* La4Ge3 (I-43d): r²SCAN cell volume per atom 30 Å^3/atom
* tetragonal BiLi₃O₄ (I4/mmm): r²SCAN cell volume per atom 10 Å^3/atom
* rhombohedral AuS₂Sc (R3̄m): PBE cell volume per atom 23 Å^3/atom
* triclinic BInSe₆Tl₂ (P1): r²SCAN+rVV10 cell volume per atom 27 Å^3/atom
* orthorhombic ClGaTe (Pnnm): r²SCAN+D4 cell volume per atom 29 Å^3/atom; vs measured: volume = 28.80 Å³/atom (diffraction)
* tetragonal Ca₂N₂Zn (I4/mmm): r²SCAN cell volume per atom 16 Å^3/atom; vs measured: volume = 16.26 Å³/atom (diffraction)
* hexagonal BaF₆Pb₂ (P6̄2m): PBE0 cell volume per atom 17 Å^3/atom
* tetragonal In₂KNaPo₄ (P4/mcc): r²SCAN+rVV10 cell volume per atom 34 Å^3/atom
* wurtzite cobalt(II) oxide (P6₃mc): r²SCAN+U cell volume per atom 12 Å^3/atom; vs measured: CoO (Fm-3m): volume = 9.68 Å³/atom (diffraction)
* cubic FeLu₂P₂ (Pn3̄m): PBE cell volume per atom 19 Å^3/atom
* Mn4TiS8 (C2/m): PBEsol cell volume per atom 15 Å^3/atom
* hexagonal HfRb₂S₃ (P6₃/mcm): r²SCAN+rVV10 cell volume per atom 28 Å^3/atom
* tetragonal Cu₄RbSe₃ (P4/mmm): r²SCAN cell volume per atom 20 Å^3/atom
* rhombohedral AuIr₂La₃ (R3̄c): r²SCAN cell volume per atom 27 Å^3/atom
* triclinic F₈O₂Te₂ (P1̄): r²SCAN+D4 cell volume per atom 14 Å^3/atom
* monoclinic CuF₄Mn (P2/c): r²SCAN+U cell volume per atom 12 Å^3/atom